DFT-r2SCAN gives the (111) surface of LiGa6As9 [F-43m] a surface energy of 0.53 J m-2.
DFT-r2SCAN gives the GaTiTaO6 (100) surface [P42nm, tetragonal] a surface energy of 1.12 J m-2.
r2SCAN+U predicts that Al2VO4 [P21/m, monoclinic] has a ρ_calc of 4.18 g/cm³ and an energy above the lowest-energy combination of other phases of 49 meV/atom.
r2SCAN+rVV10 gives Al2Se3 [Cmc21] (no spin) a cell volume per atom of 22.9 Å³ per atom. In the lab, Al2Se3 (Cc) shows a volume of 24.63 Å³/atom (diffraction).